{"compound": "HfSn3O5", "space_group": "P21/c, monoclinic", "method": "r2SCAN+rVV10", "density [g/cm³]": 6.72, "energy above competing phases [meV/atom]": 82, "cohesive energy [eV/atom]": 5.66}
{"compound": "MgAl2(AsO4)2(OH)2·8H2O", "space_group": "P-1, triclinic", "method": "HSE06", "theoretical band gap [eV]": 6.30}
{"compound": "CuPI5", "space_group": "P-42m, tetragonal", "method": "r2SCAN+rVV10", "theoretical band gap [eV]": 0.00}
{"compound": "SrMnGeO5", "space_group": "Pnnm, orthorhombic", "method": "r2SCAN+U", "formation energy [eV/atom]": -2.22}
{"compound": "Sr27Se20S6", "space_group": "Immm", "method": "r2SCANh", "remark": "the crystal is unstable", "energy to give off solid Se [eV per Se atom]": 4.80}
{"compound": "Zn3Mn5O8", "space_group": "Pmc21, orthorhombic", "method": "r2SCAN+U", "bulk modulus [GPa]": 129}
{"compound": "Cs5GeO3(NH)(NH2)", "space_group": "C2/m, monoclinic", "method": "G0W0@r2SCAN", "theoretical excess of the least direct gap over the band gap by G0W0, before the exciton [eV]": 0.02}
{"compound": "BPO4", "space_group": "P42/m, tetragonal", "method": "r2SCAN+rVV10", "volume [Å³/atom]": 10.3, "measured": "BPO4 (P3121): volume = 9.48 Å³/atom (diffraction)"}